Simulation summary

Within DFT-r2SCAN, UTc2 [R-3m] is found to have a degree of current spin polarization (negative when minority-spin dominated) of -21 %, an ω$_p$,min over all directions of 3.33 eV, a highest Drude plasma frequency along any direction of 4.03 eV, a ρλ figure of merit of 10.8 10⁻¹⁶ Ω m², a (ρλ)_min (best transport axis) of 9.2 10⁻¹⁶ Ω m² and a product of bulk resistivity and mean free path along the least favourable axis of 11.8 10⁻¹⁶ Ω m². trigonal K$_4$MgCr$_3$O$_{12}$ [P-3, No. 147] was studied in DFT-r2SCAN, where its formation enthalpy equals -2.18 eV per atom. Within r2SCAN+rVV10, averaged at 300 K, β-Mg$_3$As$_2$ [P-3m1, No. 164] is found to have an avg. m$_h$* of 0.33 m₀. CsRbS8 [C2] was studied in DFT-r2SCAN, where its magnetic moment equals 0.00 μB per atom. Within DFT-r2SCAN, orthorhombic Cs$_3$LuGe$_3$O$_9$ [Cmcm, No. 63] is found to have a formation enthalpy of -2.18 eV per atom. trigonal Tl$_2$TeO$_3$ [P-3, No. 147] was studied in r2SCAN+rVV10, where its computed band-gap energy equals 1.97 eV. Within G₀W₀@r2SCAN, cubic RaSbO$_3$ [Fm-3m, No. 225] (start: r²SCAN) is found to have a smallest direct quasiparticle gap from G0W0 on top of r2SCAN of 3.02 eV and a difference between the direct and fundamental band gaps (G0W0 from r2SCAN) of 1.37 eV. D022 NbNi$_3$ (compare: structure) was studied in DFT-PBE, where its volume per atom (PBE) equals 12.41 Å³/atom and its ΔE$_f$ (PBE) equals -0.306 eV per atom. In experiments on it, the volume is 12.14 Å³/atom (diffraction). In experiments on NbNi3 (Pmmn), the formation enthalpy is -127.2 kJ/mol (powder, calorimetry). orthorhombic Cu$_2$S [Cmcm, No. 63] was studied in DFT-HSE06, where its computed band-gap energy equals 0.90 eV. Experimentally, Cu2S (P21/c) has a band gap of 1.2 eV (indirect). trigonal BaGe$_2$Cl$_6$ [P-3, No. 147] was studied in r2SCAN+rVV10, where its highest Γ-point phonon frequency without LO–TO splitting equals 288 cm^-1. tetragonal Pt$_4$BeZn$_2$ [P4/mmm, No. 123] was studied in DFT-r2SCAN, where its magnetic moment equals 0.00 μB per atom. Within DFT-r2SCAN, tetragonal SrAuGe$_3$ [I4mm, No. 107] is found to have a volume per atom of 21.7 Å³/atom. orthorhombic LiH$_2$AsO$_4$ [Fdd2, No. 43] was studied in r2SCAN+rVV10, where its density ρ equals 2.92 g/cm3, its decomposition energy ΔE$_d$ (compound minus competing phases) equals 53 meV atom⁻¹ and its E$_{coh}$ equals 4.05 eV per atom. Within DFT-r2SCAN, cubic Cu$_3$N is found to have a static relative permittivity of 12.9. orthorhombic Gd$_2$Ni$_3$B$_6$ [Cmmm, No. 65] was studied in DFT-r2SCAN, where its magnetic moment equals 1.35 μB per atom. Within r2SCAN+rVV10, trigonal Ti$_2$(CN$_2$)N$_2$ [P-3m1, No. 164] is found to have a density ρ of 3.73 g/cm3 and an E$_{coh}$ of 6.32 eV per atom. cubic CaPdSn [F-43m, No. 216] was studied in DFT-r2SCAN, where its magnetic moment equals 0.00 μB per atom. Within GW (G₀W₀@r2SCAN), RbHSeO3 [P1] is found to have a computed band-gap energy of 7.21 eV. Within DFT-r2SCAN, orthorhombic TaVO$_5$ [Cmcm, No. 63] (remark: without LO-TO splitting) is found to have an ω$_{max}$(Γ) of 1063 cm^-1. orthorhombic SrAg$_2$GeS$_4$ [I222, No. 23] was studied in r2SCAN+rVV10, where its density ρ equals 4.73 g/cm3, its decomposition energy ΔE$_d$ (compound minus competing phases) equals -24 meV atom⁻¹ and its E$_{coh}$ equals 3.97 eV per atom. As measured, SrAg2GeS4 (tetragonal, I-42m) has a density of 4.688 g/cm³ (calculated from X-ray cell). zinc-blende InSb [F-43m] was studied in r2SCAN+rVV10, where its density ρ equals 5.67 g/cm3, its decomposition energy ΔE$_d$ (compound minus competing phases) equals -183 meV atom⁻¹ and its E$_{coh}$ equals 2.92 eV per atom. Measurements on InSb (F-43m) find a density of 5.78 g/cm³ (300 K) and a cohesive energy of 523 kJ/mol, or 2.71 eV per atom. Within DFT-r2SCAN, Ni3CdBiS2 [R-3m] is found to have a volume per atom of 16.7 Å³/atom. rhombohedral Na$_3$TlF$_6$ [R3, No. 146] (gap: HSE06, wavelength: 589, thickness: 500) was studied in an independent-particle absorption spectrum (r2SCAN, shifted to HSE06's gap), where its computed offset of the absorption edge above E$_g$ equals 0.40 eV and its polarization anisotropy of the absorption onset equals 0.07 eV. Within DFT-r2SCAN, orthorhombic SrPdGe$_2$ [Cmcm, No. 63] is found to have a formation enthalpy of -0.67 eV per atom.